Calculated properties

Experimentally, bulk Zr2Ir (I4/mcm) has a band gap of 0 eV (a metal, no gap). the (101) Zr₂Ir surface in I4/mcm (4.3 Å slab) was studied in LDA, where its computed band gap equals 0.00 eV.